First-principles data

Ca2SnO2Se2 (space group C2/m) | DFT-HSE06 | electronic permittivity 5.34 | refractive index 2.31 | birefringence 0.354 | reflectance below the gap 0.157 | electronic polarisability 19.4 Å³ per formula unit
Al2TeS2 (space group I4_1md), electrons as charge carriers | HSE06 + SOC | Seebeck coefficient at 900 K (doping 1e+18 per cm³) -706 μV/K | Seebeck coefficient at 900 K (doping 1e+19 per cm³) -508 μV/K | Seebeck coefficient at 900 K (doping 1e+20 per cm³) -316 μV/K | Seebeck coefficient at 900 K (doping 1e+21 per cm³) -142 μV/K
Ba3NF3 (space group P2_1/m), valence-band holes | HSE06 + SOC | Seebeck coefficient at 900 K (doping 1e+18 per cm³) 803 μV/K | Seebeck coefficient at 900 K (doping 1e+19 per cm³) 605 μV/K | Seebeck coefficient at 900 K (doping 1e+20 per cm³) 406 μV/K | Seebeck coefficient at 900 K (doping 1e+21 per cm³) 206 μV/K
NiPtO4 (space group Cmmm), temperature: 300 K | r2SCAN+U | median speed (heat carriers along the best direction) 3.1 km/s | median lifetime (heat carriers along the best direction) 18 ps
copper cobalt tin sulphide (Cu2CoSnS4) (space group I-42m) | r2SCAN and PBEsol+U (remark: signs depend on the cell's orientation) | piezoelectric strain coefficient (d14) -1.1 pC/N | piezoelectric strain coefficient (d36) 0.3 pC/N
CsCl-type RbBr (space group Pm-3m) | r2SCAN+rVV10 (remark: without LO-TO splitting) | highest zone-center phonon frequency 86 cm⁻¹ [expt.: RbBr (Fm-3m): highest zone-centre phonon 88 cm⁻¹ (film, far-infrared transmission)]
Sr3Se2S (space group Immm), valence-band holes | r2SCAN + SOC | Seebeck coefficient at 300 K (doping 1e+18 per cm³) 500 μV/K | Seebeck coefficient at 300 K (doping 1e+19 per cm³) 308 μV/K | Seebeck coefficient at 300 K (doping 1e+20 per cm³) 141 μV/K | Seebeck coefficient at 300 K (doping 1e+21 per cm³) 45 μV/K
alpha-YDS | DFT-r2SCAN | energy above hull 7 meV/atom | cohesive energy 6.90 eV/atom | density 4.37 g/cm³ [expt.: density 4.18 g/cm³ (α, theoretical (X-ray) density)]